DFT results

Task: estimate the PBE result for ordered Mg$_{0.5}$Zn$_{0.5}$O (space group Pmn2$_{1}$, orthorhombic).
Answer: ε$_{s}$ 8

Q: What does PBEsol give for Mg$_{3}$SeTe$_{2}$ (space group Imm2, orthorhombic)?
A: The ε$_{s}$ is 8.

Q: What does PBE give for 4H-ZnS (space group P63mc) (started as P63mc)?
A: The ε$_{s}$ is 9.
In the lab, ZnS (F-43m) shows a static permittivity of 8 (polycrystal, hot-pressed, at 8.5-12 GHz).

Q: What does PBEsol give for Li3N (space group P6/mmm) (+1% biaxial strain in the (0001) plane) (remark: doubtful)?
A: The ε$_{s}$ is 11.
In experiments on unstrained Li3N (P6/mmm), the static permittivity is 10.5 (in the basal plane, infrared reflectivity).